Experiment gives CaOSZn (P63mc) a = 3.757 Å (hexagonal). At the HSE06+D3 level, CaOSZn [#186] shows a length of lattice vector a of 3.711 Å and a cell length c of 11.234 Å. Measurements on GaN (F-43m) find a zone-centre LO phonon of 742 cm⁻¹ (zincblende). At the r2SCAN+D4 level, cubic GaN shows a frequency of the highest optical mode at Γ with LO–TO splitting of 743 cm-1 and a LO phonon frequency at Γ of 743 cm-1. Experimentally, CaBi2 (Cmcm) has a = 4.696, b = 17.081, c = 4.611 Å (orthorhombic ZrSi2 type, 300 K, powder XRD, on the paper's own axes). At the DFT (PBEsol) level, CaBi2 [Cmcm] shows a length of lattice vector a of 4.719 Å, a lattice constant b of 16.823 Å and a cell length c of 4.508 Å. At the DFT (PBE) level, P2S6Sn [#146] shows an E_form of -0.28 eV per atom. Measurements on AuCl3 (P21/c) find a formation enthalpy of -118.4 kJ/mol (298 K). According to PBE+D3, AuCl3 [#14] has an E_form of -0.35 eV per atom. According to PBE+D3, spinel-type C4CdK2N4 has a C33 of 20.5 GPa, a C44 of 2.2 GPa and a C66 of 2.2 GPa. According to RPBE, Ag7P3PbS12 [#14] (remark: it relaxed far from the starting structure) has a length of lattice vector a of 11.231 Å, a lattice constant b of 10.478 Å, a cell length c of 22.910 Å and a unit-cell angle β of 120.32 deg. As measured, TaFe2 (P63/mmc) has a = 4.81, c = 7.86 Å (C14). At the r2SCAN+D3 level, TaFe2 [P63/mmc] shows a length of lattice vector a of 4.841 Å and a cell length c of 7.872 Å. According to vdW-DF2, O'3-NaNiO2 has a G_iso of 63.2 GPa, an E (polycrystalline average) of 157 GPa, an isotropic Poisson ratio ν of 0.243, a C11 of 147 GPa, a C12 of 73.9 GPa and a C13 of 49.5 GPa. As measured, Sb2Te3 (R-3m) has a static permittivity of 168 (in the basal plane). According to HSE06 hybrid DFT, tellurantimony (Sb2Te3) has a static dielectric constant of 145.0. When CuGaTe2 (I-42d) is measured, the band gap is 1.23 eV (chalcopyrite). According to r2SCAN0, chalcopyrite CuGaTe2 (on the r2SCAN+rVV10 structure) has a computed direct band gap of 2.24 eV. According to rev-vdW-DF2, SrGa2S4 [Fddd] has an E_form of -1.24 eV per atom. Experimentally, O3V2 (R-3c) has a = 4.952, c = 14.003 Å (corundum, single crystal, metallic phase). At the r2SCANh level, corundum-type O3V2 shows a length of lattice vector a of 5.007 Å and a cell length c of 13.860 Å. At the revPBE+D3 level, BaEr2CuO5 [Pnma] (remark: in its own antiferromagnetic order; 4f moments left out) shows a magnetic moment of 0.00 μB/atom. Experiment gives GaS (P63/mmc) a volume of 21.57 Å³/atom (diffraction). At the RPBE level, beta-GaS [#194] (remark: it relaxed far from the starting structure) shows an atomic volume of 28.1 A^3/atom. According to HSE06 hybrid DFT, cubic O7P2Si [#205] (remark: the highest polar mode's) has a TO phonon frequency at Γ of 1230 cm-1.